Computed values

As measured, Cu3Se2 (P-421m) has a volume of 17.56 Å³/atom (diffraction). umangite (Cu3Se2) was studied in r2SCAN+rVV10, where its cell volume per atom equals 17.1 Å^3/atom.
pyrochlore Bi2Pt2O7 was studied in r2SCAN, where its theoretical density equals 10.79 g cm⁻³, its energy above the convex hull of competing phases equals 11 meV/atom and its E_coh equals 4.23 eV atom⁻¹.
Within the study of adsorption in HSE06+D4 (starting from r2SCAN+rVV10's structures), a (11-20) slab of Y3Cu2Ga (P-3m1) is found to have an adsorption energy of hydrogen from HSE06 with the D4 dispersion correction of -1.06 eV.
Experiment gives ZrC (Fm-3m) a work function of 3.94 eV (thermionic emission). A (100) slab of rock-salt ZrC (Fm-3m) was studied in PBEsol, where its workfunction equals 4.17 eV.
Within r2SCAN+rVV10, InSb4Te7 (P-3m1) is found to have a shear modulus μ of 17 GPa and a Young's modulus of 43 GPa.
Within r2SCAN, La7YNb24O72 (P1) is found to have a cell volume per atom of 14.0 Å^3/atom.
Within r2SCAN, MgHfIr2 (Fm-3m) is found to have a cell volume per atom of 16.0 Å^3/atom.
SrGa4O7 (C2/c) was studied in r2SCAN+rVV10, where its net magnetization equals 0.00 μ_B/atom.